Calculated properties

CuAlBr₄ (space group I4̄, tetragonal)
functional: PET-OMAD-S (machine-learned potential)
formation energy: -0.94 eV/atom

hexagonal TiB₂
functional: HLE17
density of states within about 0.4 eV of the Fermi level: 0.169 states/eV per atom

ordered Ni₃Si₀.₅Ge₀.₅ (space group R3̄m, rhombohedral), 2 + 2 superlattice
functional: PBEsol
volume: 10.7 Å³/atom

CoNiPt₂ (space group Pmmm, orthorhombic), 4 + 4 superlattice
functional: PBEsol
density of states within about 0.4 eV of the Fermi level: 1.330 states/eV per atom
spin polarisation near the Fermi level: -41.62 %
largest spin moment on one atom: 1.841 μB

Ba₈PbGeP₂ (space group P4/mmm, tetragonal), 2 + 2 superlattice
functional: PET-OMat-S (machine-learned potential)
volume: 42.9 Å³/atom

PNBr2 (space group Cmc21)
functional: r2SCAN+D3(BJ)
remark: doubtful
electron effective mass: 2.30 m_e

Fe₃Pd₂Pt₂Ni (space group I4mm, tetragonal), 1 + 1 superlattice
functional: MACE-MPA-0 (machine-learned potential)
elastic Debye temperature: 348.1 K

NiPtAuZn (space group P4/mmm, tetragonal), 2 + 2 superlattice
functional: v2-sregTM
magnetic moment: 0.15 μB/atom

ZrScAl (space group P3m1, trigonal), 2 + 2 superlattice
functional: rVV10
remark: doubtful: it includes the strain energy of another functional's geometry
formation energy: -0.32 eV/atom

LiYbAg₂SbP (space group P3̄m1, trigonal), 2 + 2 superlattice
functional: r2SCAN
density: 7.656 g/cm³
mean distance to the nearest neighbour: 2.720 Å
lattice constant a: 4.371 Å
lattice constant c: 14.38 Å
mean distance from P to its 10 nearest neighbours: 2.877 Å
mean distance from Sb to its 10 nearest neighbours: 3.039 Å

Rb₂Zn₂AsP (space group P6̄m2, hexagonal), 1 + 1 superlattice
functional: PET-MAD-S 1.6+D3(BJ) (machine-learned potential)
formation energy: -0.57 eV/atom

Na2SrSeS (space group P-3m1), 2 + 2 superlattice
functional: SCAN0
calculated band gap: 4.40 eV

AgAu (space group Pbcm), 2 + 2 superlattice
functional: PBEsol
volume: 16.8 Å³/atom

ordered YSi₁.₅Ge₁.₅ (space group Amm2, orthorhombic), 1 + 1 superlattice
functional: HISS
density of states within about 0.4 eV of the Fermi level: 0.259 states/eV per atom

CsRbCu2SSe (space group Amm2), 1 + 1 superlattice
functional: PET-MAD-S 1.6 (machine-learned potential)
bulk modulus: 17 GPa

Nb2Co2In (space group P4/mbm)
functional: r2SCAN
density of states within about 0.4 eV of the Fermi level: 0.662 states/eV per atom

NiAuAg2 (space group R3m)
functional: EAM (force field)
volume: 15.8 Å³/atom

LiCuSiS3 (space group P1), 1 + 1 superlattice
functional: PBEsol
volume: 18.0 Å³/atom

cassiterite (SnO₂)
functional: rigid-ion Morse (force field)
shear modulus (Hill average): 116.7 GPa
Young's modulus (Hill average): 296.1 GPa
elastic constant C11: 302.1 GPa
elastic constant C12: 188.0 GPa
elastic constant C13: 131.3 GPa
elastic constant C33: 421.6 GPa
experimental value: shear modulus = 98 GPa (polycrystal, ultrasonic), Young's modulus = 262 GPa (single crystal, Voigt-Reuss-Hill average of ultrasonic elastic constants), C11 = 261.7 GPa (cassiterite (rutile structure), 298 K), C12 = 177.2 GPa (cassiterite (rutile structure), 298 K), C13 = 155.5 GPa (cassiterite (rutile structure), 298 K), C33 = 449.6 GPa (single crystal)

Pt₂Al₃ (space group P3̄m1, trigonal)
functional: PBEsol
volume: 15.9 Å³/atom

LaScZr₂P₄ (space group P2₁/m, monoclinic), 2 + 2 superlattice
functional: SG4
volume: 19.8 Å³/atom

YGe3 (space group Cmcm)
functional: PET-OMAD-S (machine-learned potential)
formation energy: -0.54 eV/atom

Mo₃Mg (space group Pm3̄n, cubic)
functional: HSE06
calculated band gap: 0.00 eV

Mn₂FeIr₂CoAlGa (space group Pmm2, orthorhombic), 1 + 1 superlattice
functional: r2SCAN
remark: doubtful: the cells may differ in a second way, such as a distortion that only some of them made, so their differences needn't come from the stated change
mean distance to the nearest neighbour: 2.552 Å
lattice constant a: 4.135 Å
lattice constant b: 4.180 Å
lattice constant c: 6.124 Å